First-principles data

Calculations on L21 MnFe2Si (-0.75% strain applied along the [001] axis) with PET-OMat-S (machine-learned potential) (remark: without LO-TO splitting) yield a highest zone-center phonon of 343 cm⁻¹.
Calculations on ordered In0.5Al0.5P0.5Sb0.5 (Pmc21) with r2SCAN meta-GGA (remark: without LO-TO splitting) yield a highest zone-center phonon of 374 cm⁻¹.
Calculations on BaAuIn3 (I4mm) (+1% biaxial strain in the (110) plane) with PET-MAD-S 1.6 (machine-learned potential) (remark: without LO-TO splitting) yield a highest zone-center phonon of 148 cm⁻¹.
Experiment gives Si0.5Ge0.5 (diamond-type random alloy, Fd-3m) a highest zone-centre phonon of 490 cm⁻¹ (film, 300 K, Raman scattering). With DFT-LDA, we obtain for zinc-blende Si0.5Ge0.5 (under uniaxial strain of +3.6% in the [001] direction, other dimensions fixed) (remark: without LO-TO splitting) a highest zone-center phonon of 398 cm⁻¹.